Calculated properties

Within HSE06, GaGe2Bi in I-42d is found to have an average DOS within approximately ±0.2 eV of the Fermi level of 0.035 states/eV per atom.

Within SevenNet-l3i5 (machine-learned potential), a neutral Zn vacancy (4-fold site) in Sr2Ag4Zn3In in P-4m2 (30-atom cell, from the pure elements) is found to have an E_form of 0.55 eV.

The (11-20) surface of SrMnTeO6 in P312 (5.1 Å film) was studied in r²SCAN+rVV10, where its net spin moment equals 0.33 μB per atom.

Within MS-B86bl, the (110) surface of Ti2FeIn in P4/mmm (8.2 Å film) (remark: doubtful: it includes the strain energy of another functional's geometry) is found to have a surface energy of 1.61 J/m2.

W substituting for Cu in wurtz-stannite MgCu2SiS4 (on 1 of 8 sublattice sites) was studied in PBEsol, where its total spin magnetic moment of the cell equals 1 Bohr magnetons and its maximum site-projected spin moment equals 0.446 Bohr magnetons.

Within PET-MAD-S 1.6 (machine-learned potential), Pb substituting for Mo in W3Mo in No. 12 (on 1 of 8 sublattice sites) is found to have a substitutional energy of 3.02 eV.

The (311) face of alpha-CaF2 (t_film = 11.5 Å) was studied in HSE06, where its theoretical band gap equals 7.55 eV. When bulk CaF2 (Fm-3m) is measured, the band gap is 12.0 eV.

A (001) film of Mg2Pd4Sn3 (about 9 Å thick ({0001} on the underlying hexagonal axes), with Pb for the outermost Sn) was studied in PBEsol, where its vacuum work function equals 4.27 eV.

Zr4AlAs in No. 124 was studied in revTPSS, where its average DOS within approximately ±0.4 eV of the Fermi level equals 0.669 states/eV per atom.

Within HSE06, the (100) face of Ni3GeSe4 in No. 121 (t_film = 13.4 Å) (remark: doubtful: it includes the strain energy of another functional's geometry) is found to have a surface energy of 0.46 J/m2.

Ta2WMoS8 in No. 44 was studied in r²SCAN+D3(BJ), where its average DOS within approximately ±0.4 eV of the Fermi level equals 0.335 states/eV per atom.

Within r²SCAN, a neutral N-on-C antisite (next to 1 H) in a sheet of CuC3NH4I (40-atom cell) is found to have a thickness between the outermost atoms of 5.410 Å and a largest atomic shift in the host crystal of 0.193 Å.